Simulation summary

At the r²SCAN+rVV10 level, TiNbS4 in P2/m shows a plasma energy of 3.41 eV, a r.m.s. Fermi speed of 4.83 ×10⁵ m/s, a ρλ of 21.1 ×10⁻¹⁶ Ω m², a minimum plasma frequency of 1.25 eV, a maximum plasma frequency of 4.35 eV and a product of bulk resistivity and mean free path (ρ0λ) along the optimal axis of 13.2 ×10⁻¹⁶ Ω m².
According to r²SCAN, CaPt2ZnSi2 in P-3m1 has a plasma energy of 6.40 eV, a r.m.s. Fermi speed of 9.96 ×10⁵ m/s, a ρλ of 12.4 ×10⁻¹⁶ Ω m², a minimum plasma frequency of 2.04 eV, a maximum plasma frequency of 7.70 eV and a product of bulk resistivity and mean free path (ρ0λ) along the optimal axis of 8.67 ×10⁻¹⁶ Ω m².
According to r²SCAN, Ti3PdN in Cmcm has a plasma energy of 2.98 eV, a r.m.s. Fermi speed of 2.58 ×10⁵ m/s, a ρλ of 15.4 ×10⁻¹⁶ Ω m², a minimum plasma frequency of 2.59 eV, a maximum plasma frequency of 3.43 eV and a product of bulk resistivity and mean free path (ρ0λ) along the optimal axis of 13.1 ×10⁻¹⁶ Ω m².
According to r²SCAN, Sr2Cu4ZnSi3 in P-4m2 has a plasma energy of 4.93 eV, a r.m.s. Fermi speed of 5.98 ×10⁵ m/s, a ρλ of 13.8 ×10⁻¹⁶ Ω m², a minimum plasma frequency of 4.36 eV, a maximum plasma frequency of 5.20 eV and a product of bulk resistivity and mean free path (ρ0λ) along the optimal axis of 12.5 ×10⁻¹⁶ Ω m².
According to r²SCAN, Ti2CdC MAX phase has a plasma energy of 4.16 eV, a r.m.s. Fermi speed of 4.77 ×10⁵ m/s, a ρλ of 14.5 ×10⁻¹⁶ Ω m², a minimum plasma frequency of 1.79 eV, a maximum plasma frequency of 4.94 eV and a product of bulk resistivity and mean free path (ρ0λ) along the optimal axis of 10.4 ×10⁻¹⁶ Ω m².
At the r²SCAN level, Ti2MoGe in P4/mmm shows a plasma energy of 3.78 eV, a r.m.s. Fermi speed of 4.64 ×10⁵ m/s, a ρλ of 17.3 ×10⁻¹⁶ Ω m², a minimum plasma frequency of 3.47 eV, a maximum plasma frequency of 4.32 eV and a product of bulk resistivity and mean free path (ρ0λ) along the optimal axis of 14.8 ×10⁻¹⁶ Ω m².
At the r²SCAN level, Ti4Ru3Pt in Pmmm shows a plasma energy of 3.93 eV, a r.m.s. Fermi speed of 3.21 ×10⁵ m/s, a ρλ of 11.6 ×10⁻¹⁶ Ω m², a minimum plasma frequency of 3.12 eV, a maximum plasma frequency of 4.46 eV and a product of bulk resistivity and mean free path (ρ0λ) along the optimal axis of 9.47 ×10⁻¹⁶ Ω m².
According to r²SCAN, MnPt4Cu3 in I4/mmm has a plasma energy of 4.93 eV, a r.m.s. Fermi speed of 5.58 ×10⁵ m/s, a ρλ of 12.5 ×10⁻¹⁶ Ω m², a minimum plasma frequency of 4.44 eV, a maximum plasma frequency of 5.16 eV and a product of bulk resistivity and mean free path (ρ0λ) along the optimal axis of 11.2 ×10⁻¹⁶ Ω m².
According to r²SCAN, PdCu2Au2Zn2 in C2/m has a plasma energy of 7.51 eV, a r.m.s. Fermi speed of 10.5 ×10⁵ m/s, a ρλ of 9.37 ×10⁻¹⁶ Ω m², a minimum plasma frequency of 6.87 eV, a maximum plasma frequency of 8.25 eV and a product of bulk resistivity and mean free path (ρ0λ) along the optimal axis of 7.96 ×10⁻¹⁶ Ω m².
According to r²SCAN, Ta4CoP in P4/mcc has a plasma energy of 2.04 eV, a r.m.s. Fermi speed of 2.34 ×10⁵ m/s, a ρλ of 30.9 ×10⁻¹⁶ Ω m², a minimum plasma frequency of 1.91 eV, a maximum plasma frequency of 2.27 eV and a product of bulk resistivity and mean free path (ρ0λ) along the optimal axis of 27.5 ×10⁻¹⁶ Ω m².
At the r²SCAN level, YIr2Ga2 in P4/nmm shows a plasma energy of 4.22 eV, a r.m.s. Fermi speed of 5.50 ×10⁵ m/s, a ρλ of 15.7 ×10⁻¹⁶ Ω m², a minimum plasma frequency of 3.36 eV, a maximum plasma frequency of 4.59 eV and a product of bulk resistivity and mean free path (ρ0λ) along the optimal axis of 13.2 ×10⁻¹⁶ Ω m².
According to r²SCAN, Sr2LaAg3 in Cmmm has a plasma energy of 3.48 eV, a r.m.s. Fermi speed of 4.14 ×10⁵ m/s, a ρλ of 18.3 ×10⁻¹⁶ Ω m², a minimum plasma frequency of 3.06 eV, a maximum plasma frequency of 3.75 eV and a product of bulk resistivity and mean free path (ρ0λ) along the optimal axis of 16.1 ×10⁻¹⁶ Ω m².
At the r²SCAN level, Sr4Zn3In in Pmm2 shows a plasma energy of 3.45 eV, a r.m.s. Fermi speed of 4.25 ×10⁵ m/s, a ρλ of 19.1 ×10⁻¹⁶ Ω m², a minimum plasma frequency of 1.98 eV, a maximum plasma frequency of 4.26 eV and a product of bulk resistivity and mean free path (ρ0λ) along the optimal axis of 12.7 ×10⁻¹⁶ Ω m².
At the r²SCAN level, K2LiZnF6 in Fm-3m shows a plasma energy of 1.04 eV, a r.m.s. Fermi speed of 1.03 ×10⁵ m/s, a ρλ of 51.8 ×10⁻¹⁶ Ω m² and a current spin polarisation P of -100 %.
According to r²SCAN, CaNi2As2 in P-3m1 has a plasma energy of 4.78 eV, a r.m.s. Fermi speed of 5.20 ×10⁵ m/s, a ρλ of 11.8 ×10⁻¹⁶ Ω m², a minimum plasma frequency of 3.43 eV, a maximum plasma frequency of 5.33 eV and a product of bulk resistivity and mean free path (ρ0λ) along the optimal axis of 9.59 ×10⁻¹⁶ Ω m². As measured, CaNi2As2 (I4/mmm) has a plasma energy of 4.34 eV (single crystal, in the basal plane, 300 K, ab-plane reflectance).
At the r²SCAN level, L21 DyAg2In shows a plasma energy of 5.01 eV, a r.m.s. Fermi speed of 7.69 ×10⁵ m/s and a ρλ of 16.0 ×10⁻¹⁶ Ω m².
At the r²SCAN+rVV10 level, La3CSb in P63/mmc shows a plasma energy of 2.56 eV, a r.m.s. Fermi speed of 3.03 ×10⁵ m/s, a ρλ of 25.1 ×10⁻¹⁶ Ω m², a minimum plasma frequency of 2.47 eV, a maximum plasma frequency of 2.72 eV and a product of bulk resistivity and mean free path (ρ0λ) along the optimal axis of 19.5 ×10⁻¹⁶ Ω m².
At the r²SCAN level, Mn2FeNiN in P4/mmm shows a plasma energy of 3.47 eV, a r.m.s. Fermi speed of 3.95 ×10⁵ m/s, a ρλ of 17.3 ×10⁻¹⁶ Ω m², a minimum plasma frequency of 3.31 eV, a maximum plasma frequency of 3.54 eV and a product of bulk resistivity and mean free path (ρ0λ) along the optimal axis of 16.9 ×10⁻¹⁶ Ω m².
According to r²SCAN, Ni2CuIn in Pmmn has a plasma energy of 5.46 eV, a r.m.s. Fermi speed of 5.79 ×10⁵ m/s, a ρλ of 9.86 ×10⁻¹⁶ Ω m², a minimum plasma frequency of 4.83 eV, a maximum plasma frequency of 5.89 eV and a product of bulk resistivity and mean free path (ρ0λ) along the optimal axis of 8.14 ×10⁻¹⁶ Ω m².
According to r²SCAN+rVV10, SnSe3 in P21/m has a plasma energy of 1.33 eV, a r.m.s. Fermi speed of 3.63 ×10⁵ m/s, a ρλ of 119 ×10⁻¹⁶ Ω m², a minimum plasma frequency of 0.93 eV, a maximum plasma frequency of 1.53 eV and a product of bulk resistivity and mean free path (ρ0λ) along the optimal axis of 87.7 ×10⁻¹⁶ Ω m².
According to r²SCAN, YRu3Si7 in R-3c has a plasma energy of 2.09 eV, a r.m.s. Fermi speed of 2.34 ×10⁵ m/s, a ρλ of 30.1 ×10⁻¹⁶ Ω m², a minimum plasma frequency of 2.06 eV, a maximum plasma frequency of 2.10 eV and a product of bulk resistivity and mean free path (ρ0λ) along the optimal axis of 29.2 ×10⁻¹⁶ Ω m².
At the r²SCAN level, Mg2Au6Sn in C2/m shows a plasma energy of 6.21 eV, a r.m.s. Fermi speed of 9.77 ×10⁵ m/s, a ρλ of 13.2 ×10⁻¹⁶ Ω m², a minimum plasma frequency of 5.97 eV, a maximum plasma frequency of 6.57 eV and a product of bulk resistivity and mean free path (ρ0λ) along the optimal axis of 11.6 ×10⁻¹⁶ Ω m².
According to r²SCAN, RhCu4Zn5 in P4/mmm has a plasma energy of 6.93 eV, a r.m.s. Fermi speed of 9.55 ×10⁵ m/s, a ρλ of 10.4 ×10⁻¹⁶ Ω m², a minimum plasma frequency of 5.47 eV, a maximum plasma frequency of 7.56 eV and a product of bulk resistivity and mean free path (ρ0λ) along the optimal axis of 8.84 ×10⁻¹⁶ Ω m².
According to r²SCAN, ScZr2Cu3 in P4/mmm has a plasma energy of 3.76 eV, a r.m.s. Fermi speed of 3.86 ×10⁵ m/s, a ρλ of 14.6 ×10⁻¹⁶ Ω m², a minimum plasma frequency of 3.31 eV, a maximum plasma frequency of 3.96 eV and a product of bulk resistivity and mean free path (ρ0λ) along the optimal axis of 13.7 ×10⁻¹⁶ Ω m².